* TaPt2 in Immm: WC atomic volume 15.6 Å³ per atom; vs expt.: TaPt2 (Cmcm): volume = 15.90 Å³/atom (diffraction)
* tetrapalladium sulfide in #114, under uniaxial strain of +1.2% in the [100] direction: PBEsol atomic volume 14.5 Å³ per atom
* NbN in I41md, +1.2% biaxial strain in the (001) plane: PBEsol atomic volume 10.8 Å³ per atom; vs expt.: unstrained NbN (Fm-3m): volume = 10.47 Å³/atom (diffraction)
* ordered Mn3In0.5Ga0.5C in #225: HISS atomic volume 14.9 Å³ per atom
* ordered Sc2S0.5Se1.5Te in #160: HSE06+D3(BJ) atomic volume 24.1 Å³ per atom
* La2RhAuC in #123: r2SCAN+D3(BJ)+SOC atomic volume 21.8 Å³ per atom
* Ba2RuInO6 in #225, +0.5% equibiaxial strain in (111): SevenNet-0 (machine-learned potential) (remark: not the ground state) atomic volume 14.5 Å³ per atom; vs expt.: unstrained Ba2RuInO6 (P-3m1): volume = 14.34 Å³/atom (diffraction)
* monoclinic Ba2BiTaO6: PBEsol atomic volume 15.5 Å³ per atom
* ordered CdTe0.25Se0.75 in #215: PBEsol atomic volume 29.7 Å³ per atom
* Pt5In in P-62m: HSE06 atomic volume 15.9 Å³ per atom
* Ti6TaSiC4 in #187: r2SCAN atomic volume 12.5 Å³ per atom
* SnSi2Ge3 in I-4m2, +2% uniaxial strain along [001]: r2SCAN-L atomic volume 24.0 Å³ per atom
* Sr2TiRuO6 in #225: PBEsol atomic volume 11.8 Å³ per atom
* Y2PtAu in Amm2: PBEsol atomic volume 22.3 Å³ per atom
* In3Bi2 in #164: MACE-MPA-0 (machine-learned potential) atomic volume 34.0 Å³ per atom
* ZnAg in #164: PET-OMat-S (machine-learned potential) atomic volume 16.5 Å³ per atom; vs expt.: ZnAg (Pm-3m): volume = 15.72 Å³/atom (diffraction)